Experiment gives Pt3Te4 (R-3m) at ambient pressure a volume of 23.21 Å³/atom (diffraction). Calculations on mitrofanovite Pt3Te4 (at 1 gigapascals) with PBEsol yield a mean atomic volume of 22.8 A^3/atom. With PBEsol, we obtain for Pb3Cd3S2Se4 (P3m1) a mean atomic volume of 31.4 A^3/atom. With HSE06, we obtain for GaCr3C2 (P63/mmc) (remark: doubtful) a mean atomic volume of 11.3 A^3/atom. Calculations on Ga6AuLa (P4/mmm) ((001)-plane biaxial strain: -1.5%) with PET-OMAD-S (machine-learned potential) yield a mean atomic volume of 19.2 A^3/atom. With PBEsol, we obtain for InLa2O2 (I4/mmm) a mean atomic volume of 23.0 A^3/atom. Experimentally, unstrained Mn2AlB2 (Cmmm) has a volume of 9.35 Å³/atom (diffraction). With r2SCAN, we obtain for manganese aluminum boride MAB phase ((001)-plane biaxial strain: +1.2%) a mean atomic volume of 9.1 A^3/atom. With PBEsol, we obtain for Rh12NbHf3 (Im-3m) (at 8 gigapascals) a mean atomic volume of 14.2 A^3/atom. Calculations on Ti6RhCu (I4/mmm) with PET-MAD-S 1.6 (machine-learned potential) yield a mean atomic volume of 15.8 A^3/atom. Calculations on Ag4AlGa (Pmc21) with PBEsol yield a mean atomic volume of 16.2 A^3/atom. With HSE06, we obtain for TaKO2 (P63/mmc) a mean atomic volume of 12.5 A^3/atom. Calculations on CuAgNiCo (Pmm2) (-1% [001] uniaxial strain) with LDA yield a mean atomic volume of 11.8 A^3/atom. Calculations on Cu2In (C2/m) with MACE-MPA-0 (machine-learned potential) yield a mean atomic volume of 15.7 A^3/atom. With PBEsol, we obtain for Rh5Zr (Cmmm) a mean atomic volume of 14.5 A^3/atom. With SevenNet-l3i5 (machine-learned potential), we obtain for Cu2CdGeTe4 (I-4) a mean atomic volume of 29.6 A^3/atom. Calculations on Mo2La2C3 (C2/m) ((100)-plane biaxial strain: -1.5%) with optB88-vdW yield a mean atomic volume of 16.4 A^3/atom. With r2SCAN, we obtain for VMo5 (C2/m) a mean atomic volume of 15.3 A^3/atom. When PdSe2 (Pbca) is measured, the volume is 21.20 Å³/atom (diffraction). Calculations on cubic palladium diselenide with mBEEF yield a mean atomic volume of 20.0 A^3/atom. With r2SCAN, we obtain for Zn5Hg2S7 (I-4m2) ((001)-plane biaxial strain: -1%) a mean atomic volume of 21.1 A^3/atom. With r2SCAN, we obtain for AgCd2AlS4 (Ama2) a mean atomic volume of 23.3 A^3/atom. Calculations on Hg2Cd2STe3 (P3m1) with TM yield a mean atomic volume of 32.3 A^3/atom. Calculations on Ti8C2N3 (C2/m) with CHGNet 0.3.0 (machine-learned potential) yield a mean atomic volume of 11.9 A^3/atom. With MACE-MPA-0 (machine-learned potential), we obtain for Ni4EuSb2 (R-3m) a mean atomic volume of 17.8 A^3/atom. With r2SCAN, we obtain for LuGaH4F2 (I4/mmm) a mean atomic volume of 14.4 A^3/atom. Calculations on IrSeBr (Pmmn) (at 3 GPa) with rVV10 yield a mean atomic volume of 22.5 A^3/atom. With r²SCAN+SOC, we obtain for hexagonal SrNiO3 (P63/mmc) (+0.8% biaxial strain in the (11-20) plane) a mean atomic volume of 12.0 A^3/atom. With r2SCAN, we obtain for Ag7Ge (Fm-3m) ((001)-plane biaxial strain: -0.5%) a mean atomic volume of 17.3 A^3/atom. With GFN1-xTB (tight binding), we obtain for niobium trisulfide-I (P-1) (remark: doubtful) a mean atomic volume of 16.2 A^3/atom. Calculations on CdTl2MgF6 (P4/mmm) (at 12 gigapascals) with PBEsol yield a mean atomic volume of 13.5 A^3/atom. In experiments on C18H12N4 (P-1) at ambient pressure, the volume is 11.19 Å³/atom (295 K, diffraction). With r²SCAN+D3(BJ), we obtain for C18H12N4 (P-1) (at 1 GPa) a mean atomic volume of 9.8 A^3/atom. Calculations on Mg4Hg3S6Se (R3m) with r2SCAN yield a mean atomic volume of 24.6 A^3/atom. Measurements on unstrained Ta2SrBa3O9 (P63/m) find a volume of 16.35 Å³/atom (diffraction). With SevenNet-l3i5 (machine-learned potential), we obtain for 6H hexagonal perovskite Ta2SrBa3O9 ((0001)-plane biaxial strain: +1.6%) a mean atomic volume of 17.3 A^3/atom. Calculations on Cr3WNb4N4 (Amm2) (+1% [100] uniaxial strain) with MACE-MPA-0 (machine-learned potential) yield a mean atomic volume of 11.6 A^3/atom.